[EAM (force field)] Pd5Au2Cu (I4/mmm): volume = 15.0 Å³/atom
[DFT (LDA)] Ga5 Ni1 Sc1 (P4/mmm): volume = 15.2 Å³/atom
[DFT (LDA)] Sc3As2S (P-3m1): volume = 18.3 Å³/atom
[DFT-PBEsol] GaN (P42/mnm): volume = 11.9 Å³/atom [experimental value: GaN (P63mc): volume = 11.52 Å³/atom (diffraction)]
[DFT-r2SCAN] La1 Ni1 O3 (Imma): volume = 11.1 Å³/atom [experimental value: La1 Ni1 O3 (R-3c): volume = 11.25 Å³/atom (diffraction)]
[DFT-HSE06] La3AlO (Pm-3m): volume = 25.4 Å³/atom
[PET-OMAD-S (machine-learned potential)] barium yttrium oxide (BaY₂O₄) (Fd3̄m): volume = 17.3 Å³/atom
[DFT-r2SCAN] As1 Cd1 N1 Th1 (R3̄m), [112̄0] axis strained uniaxially by +0.75%: volume = 21.0 Å³/atom
[PBEsol+D3(BJ)] Ba1 Bi2 O4 S2 (C2): volume = 19.9 Å³/atom
[DFT-PBEsol] Ge1 Mg4 S2 Se3 (Cm): volume = 19.5 Å³/atom
[rVV10] S1 Se5 Ti2 Zr1 (P3m1): volume = 23.1 Å³/atom
[DFT-r2SCAN] Cd2 O8 Sn3 (C2/m), pressurized to 4.5 GPa: volume = 13.1 Å³/atom
[DFT-r2SCAN] Cr2InB2 (Cmmm): volume = 10.7 Å³/atom
[r2SCAN+SOC] In2 Y3 Zn1 (P4/mmm): volume = 25.1 Å³/atom
[SOGGA] HgCd3ZnTe5 (R3m): volume = 32.6 Å³/atom
[DFT-r2SCAN] AISe (AgInSe₂) (R3̄m), biaxially strained by -1.5% in the (112̄0) plane: volume = 22.2 Å³/atom [experimental value: unstrained AgInSe2 (I-42d): volume = 27.00 Å³/atom (diffraction)]
[optB88-vdW] NbCo2Ti (Fm-3m): volume = 13.8 Å³/atom
[DFT-r2SCAN] LiAgGa2Te4 (I-42m): volume = 30.1 Å³/atom
[DFT-HSE06] Hf1 Ti2 (P6/mmm): volume = 18.9 Å³/atom
[DFT-r2SCAN] Ga2 S2 Te1 (I4₁md): volume = 26.1 Å³/atom
[PET-OMat-S (machine-learned potential)] Ce1 Fe1 Ge3 (I4mm), pressurized to 7.5 GPa: volume = 17.2 Å³/atom
[r2SCAN+SOC] Cu1 Ir2 (I4/mmm): volume = 13.5 Å³/atom
[MACE-MPA-0 (machine-learned potential)] Cl4 Cs1 K2 Li1 (Cmmm): volume = 30.7 Å³/atom
[DFT-HSE06] As1 Ga1 In1 Sb1 (P4/nmm): volume = 23.2 Å³/atom